Ni2La3Ge2 (Immm) / HSE03+SOC / computed band gap 0.00 eV
SnIn2Ag5 (I4/mmm) / MS-B86bl / computed band gap 0.00 eV
molybdenum mononitride (Pnma) / DFT-HSE06 / computed band gap 0.00 eV [experiment: MoN (hexagonal, ordered, P63mc): band gap 0 eV (a metal, no gap)]
Pb5Ge3O8 (Cm) / DFT-r2SCAN / computed band gap 2.05 eV
CuZnGa2 (Cmcm), -3% biaxial strain in the (010) plane, other dimensions held / optB88-vdW / computed band gap 0.00 eV
CuSiS2Se (C2/m), (001)-plane biaxial strain: +2.4% / DFT (LDA) / computed band gap 0.00 eV
cubic TaBiBa2O6 (Fm-3m), under 2.5 GPa / revTPSS / computed band gap 2.50 eV [experiment: TaBiBa2O6 (R-3): band gap 3.2 eV (film, 40 nm, optical absorption)]
Fe2Nb2Sc2SiGe3 (Cm) / DFT-HSE06 / computed band gap 0.00 eV
Cd2Hg2Te3S (P1), -2% uniaxial strain along [001] / mBEEF / computed band gap 0.27 eV
PbMg3SrN4 (Cm), uniaxially strained by +3% along [001] / DFT-HSE06 / computed band gap 1.37 eV
PtSSe (P3m1), +1.5% biaxial strain in the (0001) plane / rev-vdW-DF2 / computed band gap 0.00 eV
GaFe4Ge3 (R3) / TM / computed band gap 0.00 eV
La4Ge2SSe (Cmmm), under 0.5 GPa / DFT-HSE06 / computed band gap 0.00 eV
H4Pb2CuO4Cl2 (P4mm) / DFT-PBEsol / computed band gap 0.18 eV
AlGaZn2La (Imm2), (001)-plane biaxial strain: +0.5% / DFT-r2SCAN / computed band gap 0.00 eV
elemental selenium (C2221) / r²SCAN+D3(BJ) (remark: doubtful: it relaxed to a cell whose proportions differ from the given one's by over 8%) / computed band gap 1.57 eV [experiment: Se (phase not stated): band gap 1.85 eV (298 K, indirect)]
platinous sulfide (P42/m) / DFT-HSE06 / computed band gap 1.24 eV [experiment: PtS (tetragonal, B17, P42/mmc): band gap 0.64 eV (polycrystal, thermal gap, p-type)]
CuLu2O4 (I4/mmm), at the lattice parameters of La2CuO4 / PBEsol+SOC / computed band gap 0.00 eV
Ag2Pd5S (I4mm) / vdW-DF-C09 / computed band gap 0.00 eV
C6H4ClNO (P21) / CAM-B3LYP / computed band gap 5.52 eV
SrVSbO6 (P1) / PBEsol+U / computed band gap 2.03 eV
Co5Rh (P-62m) / DFT-HSE06 / computed band gap 0.00 eV
GeTeS4 (P2/m) / HSE06+D3(BJ) / computed band gap 0.49 eV
SnTiBa2S6 (P4mm), (001) biaxial strain, ε_∥ = -2.4%, ε_⊥ = 0 / DFT-PBEsol / computed band gap 0.00 eV
Ag2AsOF5 (Imm2), (001)-plane biaxial strain: +2% / DFT-HSE06 / computed band gap 3.32 eV
Au2TiHf (C2/m), uniaxially strained by +2.4% along [100] / HISS / computed band gap 0.00 eV
Sn3Cu2AuPd6 (Pmmm), (010)-plane biaxial strain: -2.25% / HSEsol+SOC / computed band gap 0.00 eV
super-tetragonal bismuth iron oxide / PBEsol+U / computed band gap 1.49 eV
Ga5IrNb (P4/mmm) / MGGAC / computed band gap 0.00 eV
Ni2Fe2Co2Pd (Pm), Pm order with 46% unlike pairs / DFT-HSE06 / computed band gap 0.00 eV
Ga2B4AsSb5 (Pmm2) / DFT-r2SCAN (remark: doubtful: the gap is so narrow that the bands may be crossed or inverted) / computed band gap 0.07 eV
Na4Si3Ge (Pmm2) / DFT-PBEsol / computed band gap 0.00 eV